Calculated properties

- Bi2Te3 (R-3m), 2D form, 3 layers: r2SCAN+D4 calculated band-gap energy 0.65 eV; vs expt.: Bi2Te3 (rhombohedral tetradymite, R-3m): band gap 0.14 eV (film, 10 layers, 300 K, ARPES)
- GaAlN2 (11-20) surface (P3m1), 7.9 Å film: GGA-PBEsol calculated band-gap energy 2.15 eV